DFT results

Formula  Space group  System  Method  Remark  Result  expt.
In$_{2}$CrO$_{6}$  P-31m, no. 162  uniaxially strained by -3% along [0001]  MACE-MPA-0+D3(BJ) (machine-learned potential)  without LO-TO splitting  highest optical phonon frequency at Γ 581 cm^-1  -
HfSi5C6  Pm  -  MACE-MPA-0 (machine-learned potential)  -  formation enthalpy -0.10 eV/atom  -
C15 HfW$_{2}$  Fd-3m, no. 227  -  GGA-PBE  -  average DOS within approximately ±0.2 eV of the Fermi level 0.439 states/eV per atom  -
HfPtS$_{4}$  P2/m, no. 10  -  rSCAN  doubtful: it includes the strain energy of another functional's geometry  formation enthalpy -1.04 eV/atom  -
Sn5Ge2Si5  Pmm2  -  PET-MAD-S 1.6 (machine-learned potential)  -  formation enthalpy 0.12 eV/atom  -
LiNbO2  P63/mmc  +0.5% biaxial strain in the (0001) plane  GGA-PBE  -  static dielectric constant ε$_{0}$ 16.3  -
SiGe  Ama2  +3% shear strain between [001] and [010]  GGA-PBE  -  calculated minimum direct band gap 0.278 eV  -
Y$_{2}$O$_{3}$ (yttrium sesquioxide)  R-3c, no. 167  -  HSE  -  calculated minimum direct band gap 6.220 eV  Y2O3 (Ia-3): band gap = 5.6 eV (approximate value)
ordered Zr$_{0.5}$Ti$_{0.5}$O$_{2}$  Pmma, no. 51  -  GW (G₀W₀@PBE)  -  calculated minimum direct band gap 3.808 eV  Zr0.5Ti0.5O2 (alloy, Pbcn): band gap = 3.65 eV (diffuse reflectance at room temperature)
ordered GeS$_{0.5}$Se$_{0.5}$  Pm, no. 6  under biaxial strain of +1% in the (001) plane  r2SCAN+rVV10  -  cell volume per atom 22.8 Å³ per atom  -
Ti$_{4}$CdAlC$_{2}$  P-6m2, no. 187  under biaxial strain of +1.6% in the (10-10) plane  PET-OMAD-S (machine-learned potential)  -  strain energy 5.470 meV per atom; mean biaxial stress (tension positive) 3.802 GPa  -
Ga$_{3}$PAs$_{2}$  Cm, no. 8  uniaxially strained by -1.2% along [001]  GGA-PBE  -  unit cell dimension a 14.91 Å; unit-cell parameter b 4.003 Å; c-axis lattice parameter 9.430 Å; ρ 4.778 g/cm3; avg. NN distance r$_{NN}$ 2.423 Å; d$_{min}$(Ga–first shell) 2.378 Å  -
ordered Sn$_{0.5}$Ge$_{0.5}$O$_{2}$  Pnc2, no. 30  under biaxial strain of +3% in the (001) plane  rigid-ion Morse (force field)  -  cell volume per atom 11.0 Å³ per atom  -
CuPt-ordered In2PAs  R3m  +3% biaxial strain in the (0001) plane  GFN1-xTB (tight binding)  without LO-TO splitting  highest optical phonon frequency at Γ 316 cm^-1  -
Ti6Co3Al7  Pmm2  at 10 GPa  GGA-PBE  -  average DOS within approximately ±0.4 eV of the Fermi level 0.872 states/eV per atom; maximum site-projected spin moment 0.000 μ_B  -
bcc cobalt metal  -  -  WC  -  cell volume per atom 10.6 Å³ per atom  Co (Fm-3m): volume = 11.13 Å³/atom (diffraction)
Hf$_{4}$ZrCN$_{4}$  Imm2, no. 44  (001)-plane biaxial strain: -2.4%, cell clamped out of plane  MACE-MPA-0 (machine-learned potential)  -  strain energy 30.86 meV per atom; mean biaxial stress (tension positive) -18.55 GPa  -
Sm$_{2}$Co$_{2}$InSn$_{3}$  Cmcm, no. 63  -  GGA-PBE  -  unit cell dimension a 4.437 Å; unit-cell parameter b 16.70 Å; c-axis lattice parameter 9.584 Å  -
InGaAs2  P3m1  +1.5% biaxial strain in the (11-20) plane  r²SCAN  -  strain energy 4.259 meV per atom; mean biaxial stress (tension positive) 1.833 GPa  -
antifluorite Rb2S  Fm-3m  at 1.5 GPa  GGA-PBE  -  unit cell dimension a 7.629 Å; ρ 3.036 g/cm3; avg. NN distance r$_{NN}$ 3.304 Å; d$_{min}$(S–first shell) 3.304 Å; maximum distance from S to its first-shell neighbors 3.304 Å; ΔV/V$_{0}$ -7.673 %  Rb2S (antifluorite, Fm-3m) at ambient pressure: a = 7.65 Å; Rb2S (cubic, Fm-3m) at ambient pressure: density = 2.91 g/cm³ (298 K)
TaPbSe2  P-6m2  -  r²SCAN  -  cell volume per atom 24.6 Å³ per atom  volume = 23.96 Å³/atom (diffraction)
HfScB$_{2}$  Pmc2$_{1}$, no. 26  keeping the HfTiB$_{2}$ lattice  GGA-PBEsol  -  average DOS within approximately ±0.2 eV of the Fermi level 0.644 states/eV per atom  -
InAs (indium monoarsenide)  -  under biaxial strain of -2% in the (001) plane  PBE+D3(BJ)  -  cell volume per atom 28.1 Å³ per atom  unstrained InAs (F-43m): volume = 27.79 Å³/atom (diffraction)
Co$_{2}$CuAl$_{3}$  C2/m, no. 12  -  PET-OMat-S (machine-learned potential)  without LO-TO splitting  highest optical phonon frequency at Γ 363 cm^-1  -